With r²SCAN+rVV10, we obtain for GePBr7 (R3m) a volume per atom of 37.1 A^3/atom. Calculations on Ti2CuAl (P4/mmm) with DFT-HSE06 yield a volume per atom of 15.3 A^3/atom. Calculations on 8H-ZnS (P6_3mc) with DFT-r2SCAN yield a volume per atom of 19.6 A^3/atom. Measurements on ZnS (P63mc) find a volume of 19.71 Å³/atom (8-layer polytype, diffraction). With DFT-PBEsol, we obtain for SrZn2 (Imma) a volume per atom of 22.5 A^3/atom. As measured, it has a volume of 24.28 Å³/atom (diffraction). Calculations on CsRb2BiF6 (Pmmm) with DFT-HSE06 yield a volume per atom of 20.8 A^3/atom. With DFT-r2SCAN, we obtain for RbGeIO6 (P312) a volume per atom of 15.7 A^3/atom. Calculations on LiRhSe2 (R-3m) with DFT-r2SCAN yield a volume per atom of 18.4 A^3/atom. With DFT-r2SCAN, we obtain for Ti2NbN3 (P63/mmc) a volume per atom of 9.9 A^3/atom.